DFT results

[DD-r2SCANH+SOC] BaSr3Bi2In2S10 [No. 8]: calculated E_g = 2.45 eV
[HSE06] TiZn2 [No. 189], at the lattice parameters of ScZn2: calculated E_g = 0.00 eV
[PBEsol] Al3AsSb2 [No. 44]: formation energy from the elements = -0.20 eV/atom
[PET-OMat-S (machine-learned potential)] YInSc2Ga2N6 [No. 8]: volume per atom = 12.9 Å^3/atom
[HSE06] SrAg2Ge2 [No. 139]: volume per atom = 21.7 Å^3/atom [measured: volume = 21.49 Å³/atom (diffraction)]
[PBEsol] PtSi4C4Sn [No. 156], biaxially strained by +1% in the (11-20) plane: min. optical phonon freq. at Γ (imag. as negative) = 51.20 cm-1
[HSE06] YW2Si2C [P4/mmm]: calculated E_g = 0.00 eV
[r2SCAN+rVV10] La2CdSi2 [No. 71]: volume per atom = 24.7 Å^3/atom
[SevenNet-0 (machine-learned potential)] PtNiGe2Si2 [No. 166]: formation energy from the elements = -0.34 eV/atom
[HSE06] PtNi2Pb [No. 119]: formation energy from the elements = 0.01 eV/atom
[PBEsol] CdPb2S3 [No. 71], biaxially strained by +1.6% in the (001) plane (remark: without LO-TO splitting): maximum zone-center phonon frequency (no LO-TO splitting) = 232 cm-1
[PBEsol] Sc2NiAl [No. 123]: DOS within ~0.2 eV of E_F = 0.609 states/eV per atom, average Fermi velocity = 3.554 10⁵ m/s, isotropic shear modulus μ (Hill approximation) = 43.09 GPa, isotropic Young's modulus in the Voigt–Reuss–Hill (VRH) scheme = 112.3 GPa, elastic constant C11 = 146.1 GPa, elastic constant C12 = 70.31 GPa
[r2SCAN] Au3AgCu2 [No. 123]: DOS within ~0.2 eV of E_F = 0.270 states/eV per atom
[GAM] LuBr2Cl [No. 1] (remark: doubtful: it includes the strain energy of another functional's geometry): formation energy from the elements = -1.85 eV/atom
[LDA] AlNbO4 [P2/c]: formation energy from the elements = -3.23 eV/atom
[r2SCAN+D3(BJ)] pyrophyllite dehydroxylate (Al2Si4O11), uniaxial strain ε = +1.5% along [010]: volume per atom = 12.9 Å^3/atom [measured: unstrained Al2Si4O11 (P-1): volume = 13.06 Å³/atom (diffraction)]